When tetragonal CuBeTe₂ [P4̄m2] is calculated with optB86b-vdW, the volume is 23.6 A^3/atom.
When Be3N2 [Pn-3m] is calculated with DFT (r2SCAN), the volume is 6.7 A^3/atom. Experimentally, Be3N2 (Ia-3) has a volume of 6.75 Å³/atom (diffraction).
We ran HSE06+D3 on SnI2 [P-3m1] and found that its volume is 38.7 A^3/atom.
When triclinic TlCaAl₃Si₅O₁₆ [P1̄] is calculated with r2SCAN+rVV10, the volume is 13.3 A^3/atom.
When cubic TiTaOs₂ [Fm3̄m] is calculated with DFT (r2SCAN), the volume is 15.3 A^3/atom.
We ran DFT (r2SCAN) on monoclinic Mg₂Ti₅N₈ [C2/m] and found that its volume is 10.2 A^3/atom.
We ran HSE06+D3 on triclinic CuIn₂(AsF₆)F₈ [P1̄] and found that its volume is 14.3 A^3/atom.
When cubic Pt₆InSb [Fm3̄m] is calculated with DFT (r2SCAN), the volume is 16.3 A^3/atom.